{"compound": "orthorhombic BaTiS₃", "space_group": "#36", "experiment": "BaTiS3 (quasi-1D hexagonal, P63cm): band gap = 0.35 eV (polarised infrared transmission)", "method": "r²SCANh", "calculated electronic band gap [eV]": 0.77}